First-principles data

Fe2MnSn (space group Cmcm) by r²SCAN -> formation energy per atom 0.05 eV/atom
tetragonal ReTi4N5 (space group No. 87) by r²SCAN (remark: the magnetic order is undecided) -> largest site-resolved magnetic moment 0.10 μB, μ_0M 0.02 T, magnitude of the spin polarisation of the Fermi-level density of states 10 %, FM stabilisation energy against the most favourable competing order 0.0 meV per magnetic atom
monoclinic CdLi6Ge3Te2Se4S4 (space group No. 5) by derived from HSE06, and from the study of doping limits (r2SCAN, against HSE06's band edges) -> Fermi energy range ΔE_F between the two doping limits 0.62 eV
monoclinic PdIrCa4(0 1 0) slab (space group No. 15) by r²SCAN -> E_ads(H) from r2SCAN -0.54 eV, adsorption energy of CO calculated with the r²SCAN functional -1.29 eV, E_ads(H) − E_ads(CO) (r²SCAN) 0.75 eV
orthorhombic Hg2Cs(1 0 1) slab (space group No. 74) by r²SCAN -> E_ads(H) from r2SCAN 0.29 eV, adsorption energy of OH calculated with the r²SCAN functional -0.29 eV, E_ads(H) − E_ads(OH) (r²SCAN) 0.58 eV
rhombohedral Hf5Sc5C2N8 (space group No. 166) by r²SCAN -> mean atomic volume 11.7 Å³ per atom
Sr3LuScO6 (space group Cmcm) by r²SCAN -> formation energy per atom -3.32 eV/atom
orthorhombic Ir3Ba4O10 (space group No. 64) by r²SCAN -> mean atomic volume 14.9 Å³ per atom; vs experiment: volume 14.98 Å³/atom (diffraction)
TiNb4Mo3Te (space group P4/nmm) by rev-vdW-DF2 -> magnetization M 0.00 μB/atom
trigonal IrAl8In6TlO24 (space group No. 164) by r2SCANh -> mean atomic volume 10.8 Å³ per atom
Al2H4BC2P2O8(PO4) (space group P-1) by HSE06 -> magnetization M 0.00 μB/atom
Ni2RuSi6 (space group P-3m1) by r²SCAN -> incompressibility 165 GPa
rhombohedral WLi2O4 (space group No. 148) by r²SCAN -> shear elastic modulus 19 GPa, modulus of elasticity in tension 50 GPa
Li2Zr3N4 (space group P-3m1), (0001) surface by r²SCAN -> E_surf 0.20 J m-2
Co2Cr3O12 (space group R-3) by r²SCAN -> shear elastic modulus 39 GPa, modulus of elasticity in tension 89 GPa
Ag3NbSe2S2 (space group F-43m) by HSE06 -> theoretical band gap 2.37 eV
orthorhombic Al2Zn2Se5 (space group No. 36) by HSE06 -> theoretical smallest direct gap 2.75 eV
vacancy-ordered double perovskite HfCs2I6, Te incorporated on the I sublattice by r2SCAN+rVV10, against HSE06's band edges -> donor level below the CBM 2.20 eV, dopant acceptor ionization energy E_A − E_V 1.40 eV, depth of the deepest CTL from the closest band edge 1.40 eV
orthorhombic W3Te2Se4 (space group No. 63) by HSE06 -> theoretical band gap 1.21 eV
orthorhombic FeCuO3 (space group No. 62) by r2SCAN+U -> shear elastic modulus 68 GPa, modulus of elasticity in tension 181 GPa
In2Ge2O7 (space group Fd-3m) by DD-r2SCANH with spin-orbit coupling -> theoretical band gap 4.08 eV; vs experiment: In2Ge2O7 (C2/m): band gap 4.43 eV
Cu2InAlO4 (space group P2/c) by r²SCAN -> mean atomic volume 11.7 Å³ per atom
triclinic WMg2Pb2Ca2TeO12 (space group No. 1) by r2SCAN+rVV10 -> formation energy per atom -2.37 eV/atom
orthorhombic ZnK2S2 (space group No. 72) by the study of doping limits (r2SCAN, against HSE06's band edges) -> p-type doping limit above the VBM 0.11 eV, n-type doping limit below the conduction band minimum 0.67 eV